Simulation summary

Calculations on neutral Pt_Ti (site 1 of 2) in Ti2SnPtS8 (P3m1, #156) (36-atom cell, from the pure elements) with r²SCAN (remark: doubtful: it includes the strain energy of another functional's geometry) yield a ΔE_f of 3.63 eV. Calculations on FeCo4PtNi6 (Immm, #71) with r²SCAN yield a DOS near E_F (about ±0.4 eV) of 0.824 states/eV per atom, a spin polarisation in the vicinity of the Fermi level of -66.59 %, a maximum site-projected spin moment of 3.082 Bohr magnetons and a ΔE_mix vs. Immm FePt5Ni6 and Immm FeCo5Ni6 of 6.894 meV/atom. With HSE06, we obtain for Na2PdNiO4 (P2/m, #10) a DOS near E_F (about ±0.4 eV) of 0.000 states/eV per atom and a maximum site-projected spin moment of 1.729 Bohr magnetons. With r2SCAN+rVV10, we obtain for the CrRu3(100) surface (Imm2, #44) (4.0 Å film) (remark: doubtful: a missing or small moment may come from starting with too little spin, or none) a work function Φ of 4.44 eV. With vdW-DF2, we obtain for the Sr2ScO3Cl(100) surface (P4/nmm, #129) (6.1 Å film) a calculated minimum direct energy gap of 2.742 eV. Calculations on Ba2Pd4GaSb3 (P-4m2, #115) with HSE06 yield a DOS near E_F (about ±0.4 eV) of 0.445 states/eV per atom. With r²SCAN, we obtain for HgTl4S2 (P-1, #2) a unit cell dimension a of 4.055 angstrom, a b of 7.154 angstrom, a unit-cell parameter c of 8.904 angstrom, a theoretical density of 7.653 g cm⁻³, an average nearest-neighbour interatomic distance of 2.970 angstrom and a shortest interatomic distance of 2.898 angstrom. With HSE06, we obtain for a thin (11-20)-oriented layer of BaZnGe (about 9 Å thick, with La for the outermost Ba) (remark: doubtful: this k-mesh is coarse for a metal) a work function Φ of 3.29 eV. With r2SCAN+rVV10, we obtain for the Rh3Pd(100) surface (I4/mmm, #139) (5.7 Å film) a DOS near E_F (about ±0.2 eV) of 1.606 states/eV per atom. Calculations on the CaNbB4(11-20) surface (P6/mmm, #191) (9.3 Å film) with r²SCAN yield a work function Φ of 3.52 eV. With r2SCAN+SOC, we obtain for the TaW2Mo(010) surface (Immm, #71) (4.5 Å film) a surface formation energy of 3.21 J m-2. With MS1, we obtain for Sc2Nb3C4 (C2/m) a DOS near E_F (about ±0.4 eV) of 0.319 states/eV per atom. With r2SCAN+SOC, we obtain for the (010) surface of In2Au2Sn (P21/m) (4.7 Å film) (remark: doubtful: it includes the strain energy of another functional's geometry) a surface formation energy of 0.69 J m-2. Calculations on the (010) surface of LuSeO3F (P21/m) (10.3 Å film) with PET-OMat-S (machine-learned potential) yield a surface formation energy of 0.43 J m-2. Calculations on a thin (10-10)-oriented layer of PbSnS2 (about 8 Å thick ({211} on the underlying cubic axes), with Sr for the outermost Pb) with N12-SX yield a calculated minimum direct energy gap of 0.979 eV. Calculations on the (101) surface of Cu2ZnI4 (I-42m) (10.6 Å film) with PBEsol yield a calculated bandgap of 2.12 eV. As measured, Cu2ZnI4 (I-42m) has a band gap of 3.1 eV (film, optical absorption).